Calculated properties

1. O₄Y₂ (space group C2/m, no. 12): r²SCAN density ρ 5.21 g/cc, E_hull (compound itself excluded from the hull) -2 meV per atom
2. Cs₂Te₅ (130) surface (space group Cmcm, no. 63): r²SCAN E_surf 0.15 J m-2
3. AlCoMn₂ (space group F4̄3m, no. 216): r²SCAN computed VBM–CBM gap 0.00 eV
4. Sn₅Yb₃ (space group Cmcm, no. 63): r²SCAN mean atomic volume 26.4 Å^3/atom [observed: volume 26.99 Å³/atom (293 K, diffraction)]
5. Fe6Co (space group R-3m): r2SCAN+DMFT at 600 K with a fixed double counting DMFT luminous transmittance of a 10 nm thick metallic film 17 %, band gap in the paramagnetic state (DMFT optics) 0.0 eV, DMFT optical spectral weight below 0.5 eV relative to band theory 62 %, α_DMFT(λ = 5000 nm) 39.8 per μm, DMFT reflectance at 5000 nm 89 %, flat-surface solar absorptivity calculated by DMFT 28.3 %
6. MoO₇Y₃ (space group C222₁, no. 20): r2SCAN+U with the gap of HSE06, with independent particles film k at 193 nm 0.40, film RI at 193 nm 2.35
7. BaO₂Sr (space group R3̄m, no. 166): r²SCAN mean atomic volume 19.2 Å^3/atom
8. MgSc2O4 (space group Fd-3m): HSE06 net magnetization 0.00 Bohr magnetons per atom
9. In₅Pd₂Sc₄ (010) surface (space group Pbam, no. 55): r²SCAN workfunction 4.09 eV
10. Na2WO4 (space group Fd-3m): r2SCAN's bands fitted to HSE06's (with spin-orbit coupling) HSE06 band gap of the underlying bands, including spin–orbit coupling 6.81 eV
11. NiPdSi2 (space group Pmc21): r2SCAN+rVV10 mean atomic volume 13.2 Å^3/atom
12. Mg₂Ni₂O₉Ta₂ (space group P3̄c1, no. 165): r2SCAN+U B0 179 GPa
13. Cd₄Se₅Zn (space group R3m, no. 160): G0W0 from r2SCAN, with spin-orbit coupling where it matters, averaged at 300 K, over all directions average effective mass of holes in one-shot GW 0.779 m0
14. La3Se4 (space group I-43d): GGA-PBEsol mean atomic volume 25.6 Å^3/atom [observed: volume 26.45 Å³/atom (diffraction)]
15. NaVO2 (space group R-3m): r²SCAN B0 128 GPa
16. S₄Se₂Ta₃ (space group C2/m, no. 12): r2SCAN+rVV10 enthalpy of formation -1.10 eV/atom
17. γ-gallium (100) surface: r²SCAN E_surf 0.67 J m-2 [observed: Ga (Cmce): mean surface energy 0.767 J/m² (283 to 293 K)]
18. Ga₁₀NiY₃ (100) surface (space group Pmmm, no. 47), no spin: r²SCAN E_surf 1.23 J m-2
19. Ni₂P₂YZr (space group P6₃/mmc, no. 194): r²SCAN enthalpy of formation -1.31 eV/atom
20. CoSn₂ (cobalt distannide) (space group I4/mcm, no. 140): r2SCAN+rVV10 density ρ 9.14 g/cc, E_hull (compound itself excluded from the hull) 65 meV per atom, cohesive energy (E_coh) 3.87 eV/atom, electronic DOS g(EF) 0.29 per eV per atom
21. Ga₃Y₄Zn (space group Imm2, no. 44): revTPSS mean atomic volume 23.3 Å^3/atom
22. BiScTeO6 (space group P-31c): r2SCAN+rVV10 maximum directional lattice thermal conductivity at 300 K from the Boltzmann transport equation with r2SCAN 4.35 W/m-K
23. Ba₂O₁₃Ti₆ (space group C2/m, no. 12): r²SCAN enthalpy of formation -3.36 eV/atom
24. kesterite Ag2ZnGeS4 (space group I-4): HSE06 with independent particles independent-particle optical dielectric constant from the HSE06 band structure 5.71, HSE06 absorption coefficient at 248 nm 45.16 per μm
25. NaO₁₂V₄Zn₃ (space group R3̄, no. 148): r2SCAN+U largest site-resolved magnetic moment 0.80 μB, saturation magnetic polarisation Js 0.18 T, ferromagnetic stabilization energy relative to the lowest competing magnetic order 7 meV per magnetic atom
26. Au₃GaPd₄ (space group I4/mmm, no. 139): r²SCAN computed VBM–CBM gap 0.00 eV
27. GaLa₂P (space group Cmcm, no. 63): Boltzmann equation in r2SCAN (remark: without scattering by electrons; metallic, and in good metals electrons carry most of the heat; the lattice part leaves out scattering by electrons, so may be too high) Wiedemann–Franz estimate of the electron thermal conductivity in r2SCAN at 300 K 8.30 W/m-K, r2SCAN Boltzmann-transport lattice thermal conductivity anisotropy (highest/lowest direction) at 300 K 2.40, 300 K lattice thermal conductivity (LTC) in the lowest-κ direction from r2SCAN Boltzmann transport calculations 2.33 W/m-K, mean phonon thermal conductivity at 300 K calculated with the r2SCAN functional 4.2 W/m-K
28. Cd₃HgTe₄ (001) surface (space group I4̄2m, no. 121): r2SCAN+rVV10 E_surf 0.44 J m-2
29. AgPd₇ (space group Fm3̄m, no. 225): r²SCAN B0 170 GPa
30. K2PdAs2 (space group Cmcm): Boltzmann equation in r2SCAN fractional contribution of intermode tunnelling to κph at T = 300 K from the phonon Boltzmann equation in r2SCAN 12.97 %, ratio of the largest to the smallest principal lattice thermal conductivity at 300 K calculated with r2SCAN 1.46, r2SCAN phonon thermal conductivity κph in the direction of poorest heat conduction at 300 K 0.69 W/m-K, average frequency-normalised phonon broadening at 300 K at the r2SCAN level 4.9 %, direction-averaged lattice contribution to the thermal conductivity at 300 K from Boltzmann transport theory at the r2SCAN level 0.79 W/m-K
31. AgNa₂Sb (space group Cmcm, no. 63): r²SCAN net magnetization 0.00 Bohr magnetons per atom
32. O₄S₃Y₄ (space group Amm2, no. 38): r²SCAN computed direct band gap 2.42 eV